beta-CsSb: calculated and measured properties

Volume
- experiment: 45.71 Å³/atom (diffraction)
- calculated, r²SCAN+rVV10: 45.38 Å³/atom